DFT results

Formula; Space group; System; Method; Remark; Result; experimental value
monoclinic Cu3RuCa2O6; C2/m; -; r²SCAN; -; net magnetic moment μ 0.25 μ_B/atom; -
tetragonal Sc4InN5; I4/m; +0.75% isotropic strain within the (001) plane; GGA-PBEsol; -; effective mass of electrons 0.57 m_0; -
cubic Ga3ScN4; P-43m; in the unit cell of ScAl3N4; r²SCAN+SOC; -; theoretical band gap Eg 3.18 eV; -
hexagonal In3PdIrTi3; P-6; -; r²SCAN+rVV10; doubtful: it includes the strain energy of another functional's geometry; ΔHf -0.55 eV per atom; -
SnS; Amm2; -; rev-vdW-DF2; -; V/N 25.8 A^3/atom; SnS (Pnma): volume = 24.31 Å³/atom (diffraction)
orthorhombic Nb2MgO5; Cmcm; -; MACE-MPA-0 (machine-learned potential); -; V/N 12.6 A^3/atom; -
Ruddlesden-Popper Zn2K3F7; -; -; DD-RSH-CAM; -; theoretical band gap Eg 11.01 eV; -
cubic USi3; Pm-3m; (001) biaxial strain, ε∥ = +1.5%, ε⊥ = 0; r²SCAN; -; "electronic DOS in a window of about ±0.2 eV centered on the Fermi energy 0.711 states/eV per atom; Fermi velocity averaged over the Fermi surface 4.337 10⁵ m/s; total energy per atom referenced to zero strain 7.140 meV atom⁻¹; avg. in-plane stress (+ = tension) 4.505 GPa"; -
Ta3WTi2C6; P-3m1; +1% uniaxial strain along [11-20], other dimensions held; optB88-vdW; -; electronic DOS in a window of about ±0.4 eV centered on the Fermi energy 0.338 states/eV per atom; -
orthorhombic ZnSr2PAs; Cmc2_1; -; BLYP; -; reciprocal of the direction-averaged inverse hole effective mass 0.288 m_0; -
rhombohedral HgCsN3O6; R3; (0001) biaxial strain, ε∥ = -4.5%, ε⊥ = 0; HSE06; -; "theoretical minimum direct band gap 3.874 eV; total energy per atom referenced to zero strain 17.30 meV atom⁻¹; avg. in-plane stress (+ = tension) -3.849 GPa"; -
trigonal Cu2IrTe6; P-31m; -; r²SCAN; -; V/N 24.2 A^3/atom; -
trigonal ReNb2S4Se2; P3m1; -; rVV10; -; V/N 20.8 A^3/atom; -
tetragonal PtGe4S3Te2; I4mm; -; HSE06; -; theoretical band gap Eg 0.00 eV; -
MgTi3Ni4; R-3m; -; SevenNet-0 (machine-learned potential); -; "single-crystal elastic constant C44 25.40 GPa; isotropic Poisson ratio (VRH) 0.413; polycrystalline longitudinal sound velocity 5.320 km s⁻¹; S-wave velocity of the polycrystalline material 2.047 km s⁻¹; elastic-constant Debye temperature TD 289.2 K"; -
rhombohedral PbInTlCaCl6; R3; in the unit cell of CaTlInPbBr6; HSE06; -; theoretical minimum direct band gap 4.387 eV; -